Q: What does PET-OMAD-S (machine-learned potential) give for Mo2MgO4 (Fd-3m, #227) (9 GPa)?
A: The V/N is 10.5 Å3/atom.

Task: estimate the DFT (PBEsol) result for ε-zirconium dihydride.
Answer: V/N 8.9 Å3/atom
In experiments on it, the volume is 9.13 Å³/atom (diffraction).

Q: What does r2SCAN meta-GGA give for pyrite-type silica (Pa-3, #205)?
A: The V/N is 7.3 Å3/atom.
Experiment gives SiO2 (P3121) a volume of 12.58 Å³/atom (diffraction).

Q: What does DFT-LDA give for Sr2CN2ClBr (Cm, #8)?
A: The V/N is 20.7 Å3/atom.

Q: What does GFN1-xTB (tight binding) give for Ga7NAs6 (I-4m2, #119)?
A: The V/N is 22.1 Å3/atom.

Task: estimate the LAK result for 2H-AlAuO2 (P63/mmc, #194).
Answer: V/N 11.5 Å3/atom

Task: estimate the DFT-LDA result for PbBrI (R-3m, #166) (ε_biax = -1% in the (0001) plane).
Answer: V/N 35.3 Å3/atom

Task: estimate the Stillinger-Weber (force field) result for Zn3CdS3Te (P3m1, #156).
Answer: V/N 23.3 Å3/atom

Q: What does SevenNet-l3i5 (machine-learned potential) give for Ni2SmP2 (Fmmm, #69) (ε_biax = +1% in the (001) plane)?
A: The V/N is 14.7 Å3/atom.

Q: What does DFT (PBEsol) give for SrPtAs2 (P2/m)?
A: The V/N is 22.9 Å3/atom.

Task: estimate the r²SCAN+rVV10 result for MoPt2-type Pt2V (Immm, #71).
Answer: V/N 14.3 Å3/atom
As measured, it has a volume of 14.39 Å³/atom (diffraction).

Q: What does r²SCAN+D3(BJ) give for YFBr2 (Immm)?
A: The V/N is 28.5 Å3/atom.